Computed values

* TiS3 [No. 11]: HSE06 highest phonon at Γ with LO-TO splitting 592 cm⁻¹
* magnetite (Fe3O4) [No. 227]: r²SCAN+D4 lattice constant a 8.392 Å; vs experiment: a = 8.39 Å (magnetite)
* CoBr2 [P-3m1]: r2SCAN spin moment of Co 2.59 μB; vs experiment: ordered moment 2.8 μB (for Co, neutron diffraction)
* Cs2Ba3(P2O7)2 [No. 19]: r2SCAN lattice constant a 9.014 Å, lattice constant b 9.640 Å, lattice constant c 18.808 Å; vs experiment: a = 9.017, b = 9.606, c = 18.689 Å (296 K, diffraction, on the paper's own axes)
* chalcopyrite AgInS2: optB86b-vdW calculated least direct gap 0.29 eV; vs experiment: band gap 1.9 eV (chalcopyrite)
* Ni2MnGa [Fm-3m]: OFR2 magnetic moment 1.1 μB per atom; vs experiment: saturation moment per atom 1.04 μB (L21, spontaneous magnetisation at 4.2 or 5 K)
* rock-salt YbSe [Fm-3m]: HSE06 isotropic shear modulus 36.5 GPa, isotropic Young's modulus 87.8 GPa, isotropic Poisson's ratio 0.202, elastic constant C11 119 GPa, elastic constant C12 14.3 GPa, elastic constant C13 14.3 GPa
* Ba2ZrS4 [No. 139]: r²SCANh lattice constant a 4.977 Å, lattice constant c 15.796 Å; vs experiment: a = 4.854, c = 15.911 Å (single crystal, 100 K, single-crystal X-ray diffraction)
* hcp Er: r²SCAN0 bulk modulus 48 GPa; vs experiment: bulk modulus 44.4 GPa (hcp, 300 K)
* ZnCr2O4 [No. 227]: rev-vdW-DF2 (remark: without LO-TO splitting) highest zone-center phonon 657 cm⁻¹; vs experiment: highest zone-centre phonon 688 cm⁻¹ (cubic spinel, single crystal, 300 K, Raman scattering)
* m-LaVO4: RPBE highest phonon at Γ with LO-TO splitting 887 cm⁻¹
* Ni2In-type MnPtGa: vdW-DF-cx formation energy -0.4 eV per atom
* zinc-blende BP [F-43m]: r²SCAN+rVV10 isotropic shear modulus 174 GPa, isotropic Young's modulus 390 GPa, isotropic Poisson's ratio 0.121, elastic constant C11 362 GPa, elastic constant C12 75.8 GPa, elastic constant C13 75.8 GPa; vs experiment: shear modulus 136 GPa, Young's modulus 324 GPa, Poisson's ratio 0.15 (polycrystal, derived from nanoindentation modulus and X-ray bulk modulus), C11 315 GPa (293 K), C12 100 GPa (293 K)
* Rb3Sb2Br9 [No. 164]: r²SCANh lattice constant a 7.867 Å, lattice constant c 9.687 Å; vs experiment: a = 7.939, c = 9.718 Å (diffraction)
* cubic spinel CdIn2O4: LDA formation energy -1.7 eV per atom
* Ba3V4O13 [No. 15]: LDA (remark: of the electrons alone, at long wavelengths) refractive index 1.92, birefringence 0.0621
* Ba2B6O9(OH)4 [No. 4], geometry optimized with r2SCAN: QSGW with the vertex calculated band gap 10.0 eV
* half-Heusler TiCoSb [No. 216]: B3LYP isotropic shear modulus 76.1 GPa, isotropic Young's modulus 194 GPa, isotropic Poisson's ratio 0.276, elastic constant C11 267 GPa, elastic constant C12 84.0 GPa, elastic constant C13 84.0 GPa; vs experiment: Young's modulus 196 GPa (half-Heusler, polycrystal, PEM)
* natrotantite (Na2Ta4O11): BEEF-vdW lattice constant a 6.279 Å, lattice constant c 36.964 Å; vs experiment: a = 6.208, c = 36.659 Å (hexagonal)
* α-CsCl: PBE0 (remark: of the electrons alone, at long wavelengths) refractive index 1.62, birefringence 0.000; vs experiment: refractive index 1.712 (cubic, single crystal, at 300 nm, 298 K)
* NdTe2 [No. 129]: LDA volume 29 Å³ per atom; vs experiment: volume 29.30 Å³/atom (diffraction)
* seligmannite (PbCuAsS3): r²SCANh volume 23 Å³ per atom; vs experiment: volume 22.49 Å³/atom (diffraction)
* zinc-blende InSb [F-43m]: vdW-DF2 isotropic shear modulus 15.6 GPa, isotropic Young's modulus 39.5 GPa, isotropic Poisson's ratio 0.265, elastic constant C11 41.7 GPa, elastic constant C12 21.1 GPa, elastic constant C13 21.1 GPa; vs experiment: shear modulus 22.1 GPa (isotropic average of measured elastic constants), Young's modulus 61.9 GPa (zincblende, isotropic polycrystal average), Poisson's ratio 0.27 (sphalerite), C11 66.2 GPa, C12 36.5 GPa (cubic)
* γ-CuI [No. 216]: r²SCANh static dielectric constant 7; vs experiment: static permittivity 6.5 (experimental value quoted from Hanson et al.)